1. SrFe2Se6 [P-31m], at 0.5 gigapascals: LDA (remark: doubtful: the cell's symmetry or starting geometry may have kept it from a lower structure) density of states N(E) averaged over approximately EF ± 0.2 eV 0.789 states/eV per atom, spin polarization P close to the Fermi level -2.81 %, largest local spin magnetic moment μ_spin 0.478 μB
2. Mg4SSe3 [Pmn21]: PET-OMat-S (machine-learned potential) enthalpy of formation -1.30 eV per atom
3. HfMnIrGe [F-43m]: r2SCAN cell volume per atom 14.6 A^3/atom
4. BaCu2BiSb [Pmmn]: PBEsol (remark: doubtful) density of states N(E) averaged over approximately EF ± 0.2 eV 0.352 states/eV per atom
5. Nb8Fe [Fmmm], at 4 gigapascals: HSE06 density of states N(E) averaged over approximately EF ± 0.2 eV 0.763 states/eV per atom
6. ZrPdAg [I4mm]: r2SCAN cell volume per atom 18.0 A^3/atom
7. cadmium oxide (CdO) [Fm-3m], +1.6% biaxial strain parallel to (001): PBEsol cell volume per atom 13.1 A^3/atom; vs experiment: unstrained CdO (Fm-3m): volume 12.94 Å³/atom (diffraction)
8. TiRuPd2Si5 [P3m1]: r2SCAN power reflection coefficient at 589 nm 49.07 %, real refractive index (589 nm) 3.283, k at 589 nm 2.728, real refractive index (193 nm) 1.936, k at 193 nm 2.436
9. CaSr4O5 [C2/m]: r2SCAN directionally averaged hole effective mass (harmonic mean) 0.887 mₑ
10. W5Cr4 [I4/mmm]: SOGGA (remark: doubtful: it includes the strain energy of another functional's geometry) enthalpy of formation 0.09 eV per atom
11. hafnium digermanide (HfGe2) [P6/mmm]: r2SCAN cell volume per atom 18.5 A^3/atom; vs experiment: HfGe2 (Cmcm): volume 18.03 Å³/atom (diffraction)
12. BaLuP2O8 [P-3m1], +1% biaxial strain in the (0001) plane: r2SCAN density of states N(E) averaged over approximately EF ± 0.4 eV 0.797 states/eV per atom, strain energy 1.529 meV/atom, ⟨σ∥⟩ (tension positive) 1.525 GPa